a Pourbaix diagram (r²SCAN, with tabulated energies of ions and oxides) run on rhombohedral barium arsenate (space group R-3m), pH: 8 finished: ΔG_pbx (pH 8, 1.23 V) = 0.08 eV atom⁻¹, mole fraction of constituent elements other than O and H leached or evolved as gas at 1.23 V, pH 8 = 100 %, volume of oxygen-bearing solid decomposition products relative to the original volume at 1.23 V and pH 8 = 0.0